DFT results

Calculations on Cs₃ZnICl₄ [I4/mcm, No. 140] with r2SCAN+rVV10 yield an atomic volume of 36.7 Å³ per atom.
Calculations on Na2PdF4 [I4/mmm] with r2SCAN+rVV10 yield a mass density of 4.14 g/cm³, a formation energy ΔE_cp relative to the most competing phases of 269 meV/atom and a cohesive energy per atom of 3.55 eV atom⁻¹.
With PBE, we obtain for Tl2CrO4 [C2/m] an atomic volume of 19.8 Å³ per atom. In experiments on Tl2CrO4 (Pnma), the volume is 17.91 Å³/atom (diffraction).
Calculations on YAuBi [Pnma, No. 62] with r2SCAN yield a mass density of 10.60 g/cm³, a formation energy ΔE_cp relative to the most competing phases of 156 meV/atom, a cohesive energy per atom of 3.96 eV atom⁻¹ and a total density of states (TDOS) at E_F of 0.39 per eV per atom.